DFT results

HSE06@PBE run on Cs2AgYCl6 (Fm-3m, #225), +4.5% uniaxial strain along [001] finished: computed smallest direct gap = 5.746 eV
PBEsol+D3(BJ) run on Bi4Sb2Te5Se (P3m1, #156) (remark: doubtful: it includes the strain energy of another functional's geometry) finished: formation energy = -0.17 eV/atom
GGA-PBE run on MoS2, 2D sheet, -1.5% uniaxial strain along a shortest lattice vector (remark: without LO-TO splitting) finished: highest zone-center phonon frequency = 462 cm-1
rev-vdW-DF2 run on SnGeTe4 (P-3m1, #164) finished: density = 6.561 g/cm³, mean distance to the nearest neighbour = 3.007 Å, lattice constant a = 4.333 Å, lattice constant c = 10.92 Å, mean distance from the Te site to its 3 nearest neighbours = 3.007 Å
r²SCAN run on BaSrV2O6 (P-6m2, #187), spins ferromagnetic (remark: doubtful) finished: density of states within about 0.2 eV of the Fermi level = 0.261 states/eV per atom, spin polarisation near the Fermi level = 54.86 %
GGA-PBE run on Rb2MoO4 (Fd-3m, #227) finished: elastic constant C44 = 14.66 GPa, Poisson's ratio (Hill average) = 0.290, longitudinal speed of sound in a polycrystal = 4.004 km/s, transverse speed of sound in a polycrystal = 2.178 km/s, elastic Debye temperature = 264.7 K
GGA-PBE run on InGaAs2 (P3m1, #156), -1% biaxial strain in the (10-10) plane finished: lattice constant c = 6.877 Å, density = 5.271 g/cm³, mean distance to the nearest neighbour = 2.528 Å, shortest distance from In to its first shell of neighbours = 2.615 Å, longest distance from In to its first shell of neighbours = 2.661 Å, strain normal to the (10-10) plane = 0.711 %
r²SCAN run on V3CrO8 (Immm) finished: net magnetic moment = 0.42 μB/atom
PET-OMat-S (machine-learned potential) run on TaSiC2 (P63mc, #186) finished: volume = 12.4 Å³/atom
EAM (force field) run on Co2PtNi9 (P4/mmm) finished: bulk modulus = 190 GPa
GFN1-xTB (tight binding) run on zinc-blende SiGe (F-43m, #216), -0.75% biaxial strain in the (001) plane finished: energy relative to the unstrained cell = 0.954 meV/atom, mean in-plane stress, positive in tension = -0.890 GPa
GGA-PBEsol run on MgZnO2 (P3m1, #156) finished: static dielectric constant = 7.6
GGA-PBEsol run on ScTeCl, 2D sheet, -2% uniaxial strain along a shortest lattice vector finished: mean electron effective mass = 0.92 m_e
SCAN run on ScIn3N4 (Pm-3m), -2.4% uniaxial strain along [111] finished: computed smallest direct gap = 0.794 eV
MACE-MPA-0 (machine-learned potential) run on YNbO4 (P21/c, #14) finished: volume = 13.6 Å³/atom; vs observed: YNbO4 (C2/c): volume = 12.36 Å³/atom (diffraction)
PET-OMat-S+D3(BJ) (machine-learned potential) run on VOF3 (Pnc2), -0.75% biaxial strain in the (100) plane finished: volume = 13.5 Å³/atom; vs observed: unstrained VOF3 (P21/c): volume = 13.02 Å³/atom (183 K, diffraction)
DFT-LDA run on YAlO3 (R-3c, #167), +1.5% biaxial strain in the (0001) plane finished: lowest optical phonon at the zone centre (negative if imaginary) = 59.48 cm⁻¹
r²SCAN run on TaNbP2O10 (Pm) finished: formation energy = -2.25 eV/atom
GGA-PBEsol run on Ba2RuTiO6 (P4/mmm, #123) (remark: doubtful) finished: net magnetic moment = 0.03 μB/atom
MACE-MPA-0 (machine-learned potential) run on NiCuIn4 (I422) finished: bulk modulus = 68 GPa
DFT-LDA run on ScPbPBr2 (P-6m2, #187), on the lattice of ScPbPI2 finished: mean electron effective mass = 0.35 m_e
r²SCAN run on D023 ZrAl3 (I4/mmm) finished: density of states within about 0.2 eV of the Fermi level = 0.253 states/eV per atom, melting point = 1930 K; vs observed: melting point = 1580 °C
GGA-PBEsol run on CuZr (Cmcm) finished: volume = 16.9 Å³/atom
LAK run on PbGe2 (P-3m1, #164) finished: density of states within about 0.2 eV of the Fermi level = 0.136 states/eV per atom
PBE+D3(BJ) run on Sb2OTe2 (P4/nmm, #129) finished: density = 6.650 g/cm³, mean distance to the nearest neighbour = 2.647 Å, lattice constant a = 4.112 Å, lattice constant c = 15.20 Å, mean distance from the Te site to its first shell of neighbours = 2.932 Å
GW (G0W0@PBE) run on Al2ScInN4 (P2/m) finished: computed band gap = 3.06 eV
GGA-PBEsol run on GePb5C2 (R3m) finished: density of states within about 0.2 eV of the Fermi level = 0.326 states/eV per atom
r2SCAN+D4 run on SiC (P-6m2, #187) finished: density of states within about 0.2 eV of the Fermi level = 0.262 states/eV per atom, mean Fermi velocity = 11.36 10⁵ m/s, energy relative to the P3m1 structure = 1469 meV/atom
rigid-ion Morse (force field) run on BaSrTi2O6 (I4mm, #107), -2% uniaxial strain along [100] (remark: doubtful) finished: energy relative to the unstrained cell = 3.940 meV/atom, uniaxial stress, positive in tension = -5.146 GPa
GGA-PBE run on MnFePtNi (Pmmm, #47), +1.5% biaxial strain in the (001) plane finished: volume = 13.2 Å³/atom
GGA-PBEsol run on Sc2InAlN4 (C2/m, #12), +1.6% uniaxial strain along [100] finished: volume = 11.0 Å³/atom
GGA-PBEsol run on TiTaNbCo9 (P4mm, #99), -2% biaxial strain in the (001) plane finished: density of states within about 0.4 eV of the Fermi level = 1.141 states/eV per atom